With HISS, we obtain for Si7Ge9 (No. 156) a volume of 21.2 Å3/atom. Calculations on NbV3Ni4 (No. 107) with PBEsol yield a volume of 12.3 Å3/atom. Calculations on NaK2I3 (No. 164) with r2SCAN yield a volume of 40.8 Å3/atom. With r2SCAN, we obtain for Ga2AlBN4 (No. 111) (ε_biax = +1.5% in the (001) plane) a volume of 9.8 Å3/atom. With PET-MAD-S 1.6 (machine-learned potential), we obtain for Cd4ZnSeTe4 (No. 119) (ε_biax = -0.75% in the (001) plane) a volume of 32.3 Å3/atom. Calculations on In2SnSe (I-42d) with LDA yield a volume of 32.1 Å3/atom. Calculations on Ba4SrO5 (No. 87) with WC yield a volume of 20.0 Å3/atom. With r²SCAN+D3(BJ), we obtain for BSe (No. 164) a volume of 16.2 Å3/atom. With rVV10, we obtain for InSbS3 (Cmc21) a volume of 24.7 Å3/atom. With PBEsol, we obtain for Pb2SnZnSe4 (No. 6) a volume of 30.0 Å3/atom. Calculations on FeS (No. 194) with PBEsol yield a volume of 11.7 Å3/atom. Experiment gives FeS (P-62c) a volume of 15.10 Å³/atom (diffraction). Calculations on RbNaZnO2 (I4mm) with HSE06 yield a volume of 20.2 Å3/atom.